Simulation summary

Q: What does DFT-PBEsol give for tetragonal YTiSi (P4/nmm, #129)?
A: The volume is 20 Å^3/atom.

Task: estimate the AM05 result for MoIrZn (P4mm).
Answer: volume 14 Å^3/atom

Q: What does rMS-RPBEl give for tetragonal Mg3HgO4 (P4/mmm, #123)?
A: The volume is 11 Å^3/atom.

Task: estimate the MACE-MPA-0+D3(BJ) (machine-learned potential) result for orthorhombic InGaO3 (Cmc21, #36) (uniaxial strain ε = -0.75% along [100]).
Answer: volume 13 Å^3/atom
As measured, unstrained InGaO3 (P63/mmc) has a volume of 11.42 Å³/atom (diffraction).